DFT results

## Li₂BeOF₂ in R3m, rhombohedral
r2SCAN results
volume: 7 Å³ per atom

## ZnMn2O3 in Cc
r2SCAN results
volume: 13 Å³ per atom

## sodium trititanate in P2₁/m, monoclinic
r2SCAN+rVV10 results
volume: 12 Å³ per atom
lab value: volume 12.16 Å³/atom (diffraction)

## Zr₂Hg₃Ge₂Te₂ in I4/mmm, tetragonal
r2SCAN results
volume: 25 Å³ per atom

## LiRu₂ZnP₂ in P4mm, tetragonal
r2SCAN results
volume: 15 Å³ per atom

## Co₂NbGa in Fm3̄m, cubic
PBE results
volume: 13 Å³ per atom
lab value: volume 13.17 Å³/atom (diffraction)

## LiFeTcI₆ in C2, monoclinic
r2SCAN results
volume: 34 Å³ per atom

## CsCuCl₂ in Amm2, orthorhombic
r2SCAN+rVV10 results
volume: 28 Å³ per atom

## Lu₃IrO₆ in R3̄, rhombohedral
r2SCAN results
volume: 13 Å³ per atom

## La₂Ni₂Se in R3̄m, rhombohedral
r2SCAN+rVV10 results
volume: 23 Å³ per atom

## Gd₂Pd₂Pt₅ in C2/m, monoclinic
r2SCAN results
volume: 18 Å³ per atom

## FeCoB in Fmmm, orthorhombic
r2SCAN results
volume: 9 Å³ per atom

## ordered ZrTa₀.₅Nb₀.₅B₂ in Pmm2, orthorhombic
r2SCAN results
volume: 12 Å³ per atom

## NpRhGe in Pnma, orthorhombic
PBE results
volume: 19 Å³ per atom

## Li2ZnO2 in C2
HSE06 results
volume: 10 Å³ per atom

## CdCr₂O₇ in R3̄c, rhombohedral
r2SCAN+U results
volume: 18 Å³ per atom